ZnCd2Te3 (space group P1), Se_Te (site 6 of 6), 1 out of 12 by HSE06 => computed widest gap near the Fermi level 1.532 eV, computed gap between filled and empty levels 1.532 eV
6H-Ru2CaBa3O9 by r²SCAN+D3(BJ)-ATM (remark: not the ground state; doubtful: a missing or small moment may come from starting with too little spin, or none) => computed widest gap near the Fermi level 0.755 eV, computed gap between filled and empty levels 0.755 eV
double perovskite YNaCs2Cl6, H_i (q = 0), 30-atom simulation cell by HISS => computed widest gap near the Fermi level 5.248 eV, computed gap between filled and empty levels 5.248 eV, net spin moment of the cell 1 μB, largest spin moment on one atom 0.834 μB
Al7P2AsSb4 (space group R3m), Si_Sb (site 1 of 4), 1 out of 16 by r²SCAN+D3(BJ) (remark: doubtful: the moment doesn't fit the electron count, so bands are partly filled on this k-mesh) => computed widest gap near the Fermi level 0.650 eV, computed gap between filled and empty levels 0.000 eV
double perovskite WCaSr2O6 (space group P21/c), S_O (site 1 of 3), 1 out of 24 by BLYP => computed widest gap near the Fermi level 2.523 eV, computed gap between filled and empty levels 2.523 eV; vs experimental value: undoped WCaSr2O6 (P21/c): band gap 3.6 eV (powder, diffuse reflectance)
Ga4TeS3 (space group P3m1) by DSH => computed widest gap near the Fermi level 1.413 eV, computed gap between filled and empty levels 1.413 eV
Cu2SnCl6 (space group R3) by DD-r²SCANH (remark: doubtful) => computed widest gap near the Fermi level 2.837 eV
ZrTiSi2O8 (space group Cm), Hf substituting for Ti, 1 in 4 by HSE06 => computed widest gap near the Fermi level 4.761 eV, computed gap between filled and empty levels 4.761 eV